First-principles data

r2SCAN run on intermetallic WPtCd (P4/nmm), biaxial ε∥ = +3%, (001) plane finished: cell parameter a = 2.884 Å, lattice constant c = 12.54 Å, density ρ = 15.64 g cm⁻³, mean nearest-neighbour distance = 2.782 Å, smallest first-neighbour distance of cadmium = 2.884 Å, maximum distance from Cd to its first-shell neighbors = 3.237 Å
HSE06 run on Cd4Zn3S6Se (R3m), +1% biaxial strain in the (0001) plane finished: cell parameter a = 4.074 Å, lattice constant c = 69.56 Å, density ρ = 4.569 g cm⁻³, mean nearest-neighbour distance = 2.453 Å, smallest first-neighbour distance of selenium = 2.459 Å, maximum distance from Se to its first-shell neighbors = 2.595 Å
r²SCAN+D3(BJ) run on Pt1 S1 Se1 (C2/m), biaxial ε∥ = +1.2%, (100) plane finished: cell parameter a = 11.37 Å, b lattice parameter = 3.644 Å, lattice constant c = 6.321 Å, density ρ = 7.874 g cm⁻³, mean nearest-neighbour distance = 2.432 Å, smallest first-neighbour distance of selenium = 2.506 Å
r2SCAN run on SrSc₂O₄ (strontium scandate) (Fd3̄m) finished: cell parameter a = 9.256 Å, density ρ = 4.046 g cm⁻³, mean nearest-neighbour distance = 2.170 Å [experiment: SrSc2O4 (Pnma): density = 4.59 g/cm³]
PBEsol run on MnGa₂Se₄ (manganese gallium selenide) (I4̄) finished: cell parameter a = 5.588 Å, lattice constant c = 10.81 Å, density ρ = 5.022 g cm⁻³, mean nearest-neighbour distance = 2.433 Å [experiment: a = 5.677, c = 10.761 Å (defect chalcopyrite)]
rVV10 run on Bi2 Ge2 Se5 (R3m) finished: cell parameter a = 4.110 Å, lattice constant c = 51.77 Å, density ρ = 6.303 g cm⁻³, mean nearest-neighbour distance = 2.826 Å
r2SCAN run on intermetallic Ir₅ZnAl₄ (P4/mmm) finished: cell parameter a = 2.991 Å, lattice constant c = 14.98 Å, density ρ = 14.05 g cm⁻³, mean nearest-neighbour distance = 2.568 Å
r2SCAN run on Pb1 S1 Se1 Sn1 (R3̄m), biaxial ε∥ = -2%, (0001) plane finished: cell parameter a = 4.155 Å, lattice constant c = 42.39 Å, density ρ = 6.869 g cm⁻³, mean nearest-neighbour distance = 2.952 Å, smallest first-neighbour distance of tin = 2.905 Å, maximum distance from Sn to its first-shell neighbors = 2.982 Å
r2SCAN run on As2 Cd2 P1 Sb1 Si2 (C2) finished: cell parameter a = 12.41 Å, b lattice parameter = 5.963 Å, lattice constant c = 5.994 Å, density ρ = 4.909 g cm⁻³, mean nearest-neighbour distance = 2.405 Å, conventional unit cell angle β = 117.2 deg
r2SCAN run on TaNbCo3Cu (R3m) finished: cell parameter a = 4.789 Å, lattice constant c = 11.44 Å, density ρ = 11.28 g cm⁻³, mean nearest-neighbour distance = 2.483 Å
r2SCAN run on scandium copper sulfide (ScCuS₂) (R3̄m) finished: cell parameter a = 3.791 Å, lattice constant c = 20.95 Å, density ρ = 3.297 g cm⁻³, mean nearest-neighbour distance = 2.235 Å
r2SCAN run on potassium silver phosphide (K₃Ag₃P₂) (R3̄m) finished: cell parameter a = 5.930 Å, lattice constant c = 20.80 Å, density ρ = 3.955 g cm⁻³, mean nearest-neighbour distance = 2.810 Å, average distance between P and its 3 nearest neighbours = 2.456 Å